Calculated properties

A sheet of LiBiCl4 (-1.5% biaxial strain in its plane) was studied in PBE, where its electron affinity χ equals 4.57 eV.

PbFCl-type PbFBr (in the PbFCl lattice) was studied in HSE06@PBE, where its calculated minimum vertical band gap equals 3.382 eV.

SbTe4 [P4/mcc] was studied in TPSS (remark: doubtful: it includes the strain energy of another functional's geometry), where its ΔE<sub>f</sub> equals 0.03 eV/atom.

orthorhombic Li<sub>12</sub>Au<sub>4</sub>SO<sub>11</sub> [Amm2] was studied in PBE+D3(BJ) (remark: doubtful: it includes the strain energy of another functional's geometry), where its ΔE<sub>f</sub> equals -1.41 eV/atom.

A sheet of GaSb was studied in PET-MAD-S 1.6 (machine-learned potential) (remark: without LO-TO splitting), where its maximum zone-center phonon frequency (no LO-TO splitting) equals 196 1/cm.

Within PBEsol, monoclinic BaCaHf<sub>2</sub>O<sub>6</sub> [Pm] ([010] axis strained uniaxially by +2.25%) is found to have a calculated minimum vertical band gap of 3.598 eV.

HfSeTe [P-6m2] (-0.5% biaxial strain in the (0001) plane) was studied in rev-vdW-DF2, where its lattice constant a equals 3.724 Å, its c-axis lattice parameter equals 13.55 Å, its calculated density equals 7.861 g/cm^3, its mean NN distance equals 2.795 Å, its shortest Hf–neighbor distance in the first coordination shell equals 2.716 Å and its d<sub>max</sub> from Hf to its first coordination shell equals 2.874 Å.

Within PBE, trigonal Al<sub>2</sub>AsSb [P3m1] is found to have an elastic tensor component C<sub>33</sub> of 121.3 GPa and an elastic tensor component C<sub>44</sub> of 26.42 GPa.

tetragonal calcium titanium trioxide (uniaxial ε_[100] = +2.25%, ε<sub>⊥</sub> = 0) was studied in PET-MAD-S 1.6 (machine-learned potential), where its strain energy equals 5.145 meV atom⁻¹ and its uniaxial stress σ (positive in tension) equals 6.406 GPa.

Measurements on BiSbTe3 (alloy, R-3m) find a highest zone-centre phonon of 155.5 cm⁻¹ (Raman). Within PET-OMat-S+D3(BJ) (machine-learned potential), monoclinic BiSbTe<sub>3</sub> [Cm] (remark: without LO-TO splitting) is found to have a maximum zone-center phonon frequency (no LO-TO splitting) of 155 1/cm.

Within HSE06, orthorhombic Mo<sub>2</sub>SSe<sub>3</sub> [Pmn2<sub>1</sub>] (under biaxial strain of -2.4% in the (001) plane, other dimensions fixed) is found to have a calculated minimum vertical band gap of 1.588 eV.

trigonal HfTaNb<sub>2</sub>N<sub>4</sub> [P3m1] (ordering with P3m1 symmetry, 10% of pairs unlike) was studied in PET-OMat-S (machine-learned potential), where its mean atomic volume equals 11.0 A^3/atom.